formula; space group; case; expt.; method; result
NaCl-type tin(II) telluride; -; -; a = 6.31 Å (single crystal, single-crystal X-ray diffraction), density = 6.45 g/cm³ (cubic); r2SCAN; "unit-cell edge length a 6.375 Å; theoretical density 6.315 g/cm3; mean NN distance 3.187 Å; shortest interatomic distance involving Sn 3.187 Å"
nickel (Ni); #225; -; shear modulus = 76 GPa (typical value), Young's modulus = 214 GPa (cold drawn), C11 = 245 GPa (fcc); LDA; "N(E) within ~0.2 eV of E_F 1.593 states/eV per atom; average electron speed at the Fermi level 2.973 10⁵ m/s; spin polarisation in the vicinity of the Fermi level -79.45 %; arithmetic mean of the Voigt and Reuss shear moduli 113.3 GPa; E_VRH 296.8 GPa; elastic constant C11 353.0 GPa"
GeZrCSn; #25; -; -; revPBE; "N(E) within ~0.2 eV of E_F 0.458 states/eV per atom; average electron speed at the Fermi level 4.673 10⁵ m/s"
fluorite CdF2; Fm-3m; -1.5% uniaxial strain along [110]; unstrained CdF2 (Fm-3m): static permittivity = 8.33 (300 K, 100 kHz to 10 MHz); PBEsol; static k value 8.1
Sn2CSi5; #35; -3% uniaxial strain along [100], other dimensions held; -; PBE0; calculated bandgap energy 0.00 eV
K2Au3; #71; +3.6% biaxial strain in the (001) plane; -; PET-MAD-S 1.6 (machine-learned potential); "strain-induced change in total energy 23.79 meV per atom; avg. in-plane stress (+ = tension) 3.590 GPa"
TiV2NbO8; #6; -; -; r2SCAN; net magnetic moment μ 0.24 μ_B/atom
NaCl-type mercuric telluride; -; -; HgTe (F-43m): volume = 33.50 Å³/atom (diffraction); PBEsol; volume per atom 27.0 Å3/atom